First-principles data

According to the RPA on a second structure type (on r²SCAN's orbitals), chalcopyrite GaCuTe$_{2}$ in #122 has an E$_{rel}$ (α-NaFeO$_{2}$ type, RPA) of 266 meV atom⁻¹ and a magnitude of the RPA total-energy difference relative to the α-NaFeO$_{2}$-type phase of 266 meV atom⁻¹.
At the G0W0 from r²SCAN (with r²SCAN's spin-orbit coupling added) level, K2NiF4-type ZrBa$_{2}$O$_{4}$ shows a theoretical lowest direct G₀W₀ quasiparticle gap including SOC of 5.39 eV and a theoretical G0W0+SOC direct–fundamental gap difference of 0.17 eV.
At the r²SCAN+rVV10 level, Sc$_{6}$SbSe$_{5}$ in #12 shows a volume per atom of 21.0 A^3/atom.
At the r²SCAN level, Fe4AlSn in F-43m shows a max. atomic moment of 2.76 μ_B, a saturation magnetisation μ_0M_s of 1.44 T, a Fermi-level spin polarization magnitude of 20 % and an energy of the lowest non-ferromagnetic order relative to the ferromagnetic state of 68 meV per magnetic atom.
At the PBEsol level, WC-type VN shows a net magnetization of 0.00 μB per atom.
At the r²SCAN+U level, orthorhombic perovskite VCaO$_{3}$ shows a modulus of rigidity (G) of 100 GPa and an elastic modulus of 255 GPa.
At the the RPA on the volume (on r²SCAN's orbitals) level, Co$_{5}$V in #65 shows a V$_{RPA}$ of 10.87 A^3/atom.
According to a learned potential, quasi-harmonic to first order, on a structure that the potential relaxed and DFT didn't, MoYN$_{3}$ in #15 has an orientationally averaged coefficient of linear thermal expansion α at 300 K from a machine-learned interatomic potential of 9.2 ppm/K, an average linear CTE (300–1000 K, MLIP) of 10.3 ppm/K, a MLIP-predicted mode-averaged Gruneisen parameter at T = 300 K of 0.94 and a (∂P/∂T)_V at 300 K from a machine-learned interatomic potential of 2.01 MPa/K.
At the r²SCAN level, RuLuGe in #189 shows a ρ of 11.09 g/cm3, a ΔE vs. competing phases of -52 meV atom⁻¹, a cohesive energy E$_{c}$ of 5.61 eV per atom and a Fermi-level density of states of 0.27 per eV per atom.
According to r²SCAN, BeTh$_{2}$B$_{10}$ in #55 has a ρ of 7.45 g/cm3, a ΔE vs. competing phases of -50 meV atom⁻¹, a cohesive energy E$_{c}$ of 6.53 eV per atom and a Fermi-level density of states of 0.15 per eV per atom.
At the r²SCAN level, NiCo$_{3}$(0001) surface in #194 shows an E$_{vac}$ − E$_{F}$ of 4.93 eV.
Experimentally, Zr2Ni (I4/mcm) has a Young's modulus of 76.82 GPa (polycrystal, film, nanoindentation). According to r²SCAN, C16 Zr2Ni in I4/mcm has a modulus of rigidity (G) of 18 GPa and an elastic modulus of 52 GPa.